DFT results

Er₂ZnS₂O₁₄Te₂ (space group P1̄, No. 2) was studied in DFT-r2SCAN, where its second-order elastic constant C44 equals 41.6 GPa, its second-order elastic constant C55 equals 42.6 GPa, its second-order elastic constant C66 equals 27.9 GPa, its second-order elastic constant C14 equals 5.7 GPa, its second-order elastic constant C15 equals -9.9 GPa and its second-order elastic constant C16 equals 16.8 GPa.
PdBaGe₂ (space group R3̄m, No. 166) was studied in DFT-r2SCAN, where its bulk modulus B0 equals 67 GPa.
Ga₄AgPdY₂ (space group Amm2, No. 38) was studied in DFT-r2SCAN, where its Y 4d partial density of states at the Fermi level per eV per Y atom equals 0.50, its Pd 4d partial density of states at the Fermi level per eV per Pd atom equals 0.12, its Ag 4d partial density of states at the Fermi level per eV per Ag atom equals 0.049, its Ga 4s partial density of states at the Fermi level per eV per Ga atom equals 0.022 and its Ga 4p partial density of states at the Fermi level per eV per Ga atom equals 0.17.
Within DFT-r2SCAN, PdZr₄N₂ (space group Cmcm, No. 63) is found to have a Zr 4d orbital occupancy per atom of 2.7, an occupied Zr 4d band centre relative to EF of -2.52 eV, a Pd 4d orbital occupancy per atom of 9.1, an occupied Pd 4d band centre relative to EF of -3.95 eV, a N 2p orbital occupancy per atom of 4.1 and an occupied N 2p band centre relative to EF of -4.78 eV.
LiCaBiF6 (space group P-31c) was studied in r2SCAN shifted to the HSE06 gap, where its long-wavelength refractive index equals 1.58, its electronic dielectric constant equals 2.50, its optical constant n at 589 nm equals 1.60, its Δn (long-wavelength limit) equals 0.006, its Δn(589 nm) equals 0.006 and its Vd equals 47.
Within DFT-r2SCAN, Y₃C₂ (space group R3̄c, No. 167) is found to have a magnetization of 0.094 T and a spin polarisation at the Fermi level of 26 %.
MnMgLaGe₂ (space group I4̄m2, No. 119) was studied in DFT-r2SCAN, where its mean Bader effective charge QB of La equals 1.45 e, its mean Bader effective charge QB of Mg equals 1.55 e, its mean Bader effective charge QB of Mn equals 0.27 e and its mean Bader effective charge QB of Ge equals -1.64 e.
Within DFT-r2SCAN, TcMg₂LiN₄ (space group Pmn2₁, No. 31) is found to have a mean Bader effective charge QB of Li of 0.89 e, a mean Bader effective charge QB of Mg of 1.71 e, a mean Bader effective charge QB of Tc of 2.05 e and a mean Bader effective charge QB of N of -1.59 e.
Ni₂Sr₂As₂N (space group C2/m, No. 12) was studied in DFT-r2SCAN, where its bulk modulus B0 equals 70 GPa.
Within DFT-r2SCAN, Cu₂PtPd (space group R3m, No. 160) is found to have a closest Pd–Cu contact distance of 2.62 Å and a closest Pt–Cu contact distance of 2.65 Å.
Within DFT-r2SCAN, Sr3Rh3Zn (space group Cmcm) is found to have an interband ε2 at 3 eV of 10 and an interband ε2 at 5 eV of 3.9.
RhGaPdO₆ (space group P4₂nm, No. 102) was studied in DFT-r2SCAN, where its maximum integrated spin magnetization within an atomic sphere equals 0.71 μ_B and its altermagnetic stabilisation energy, min E_other − min EAM equals -7.2 meV per magnetic atom.
In₂ZnRh₄Ni (space group P4/mmm, No. 123) was studied in DFT-r2SCAN, where its magnetization equals 0.23 T and its spin polarisation at the Fermi level equals -60 %.
Within DFT-r2SCAN, HfZrRh2 (space group Cmcm) is found to have a mean Bader effective charge QB of Hf of 1.67 e, a mean Bader effective charge QB of Zr of 1.63 e and a mean Bader effective charge QB of Rh of -1.65 e.
Within DFT-r2SCAN, Pd3Cu2Au7 (space group Fmmm) is found to have an intraband plasma frequency of 6.80 eV, a square root of the mean-square Fermi velocity of 9.69 ×10⁵ m/s, a figure of merit ρ0λ of 10.7 ×10⁻¹⁶ Ω m², a minimum plasma frequency of 6.61 eV, a maximum plasma frequency of 6.98 eV and a best-axis ρλ of 10.1 ×10⁻¹⁶ Ω m².
Within DFT-r2SCAN, ZnBeS2 (space group Cm) is found to have a ΔE(VB1–VB2) of 0.01 eV.
RhLa₂Ge₃ (space group P6/mmm, No. 191) was studied in DFT-r2SCAN, where its volume equals 23 A^3/atom.
W₂NbSi₆ (space group C222, No. 21) was studied in DFT-r2SCAN, where its Fermi-level DOS including spin-orbit effects equals 0.22 per eV per atom and its SOC-corrected cohesive energy equals 5.82 eV atom⁻¹.
C₁₂H₁₆BN₆NaS₃ (space group P1̄, No. 2) was studied in r2SCAN+rVV10 shifted to the HSE06 gap, where its principal refractive index at 589 nm (55° from b) equals 1.77, its principal refractive index at 589 nm (36° from b) equals 1.84 and its refractive index at 46° from [001] at a wavelength of 589 nm equals 1.91.
Within DFT-r2SCAN, MgHfPt2 (space group Fm-3m) is found to have a volume-specific absorption cross-section σ_abs/V of a small sphere in H₂O (400–700 nm) of 32 μm²/μm³ and a volume-specific absorption cross-section σ_abs/V of a small sphere in H₂O (700–1350 nm) of 2.2 μm²/μm³.
Within DFT-r2SCAN, Mn₂YSi (space group R3m, No. 160) is found to have a g(EF) of 0.44 per eV per atom.
Within DFT-r2SCAN, β-trigermanium tetranitride (space group P6₃/m, No. 176) is found to have a ΔE(VB1–VB2) of 0.00 eV.
Within DFT-r2SCAN, ZnRhRuNb (space group F4̄3m, No. 216) is found to have a heat of formation of -0.5 eV atom⁻¹.
Bi₂TeSe₂ (space group R3m, No. 160) was studied in DFT-HSE06, where its computed electronic band gap equals 0.8 eV. As measured, Bi2TeSe2 (alloy, R-3m) has a band gap of 0.25 eV (ARPES at 10-80 K).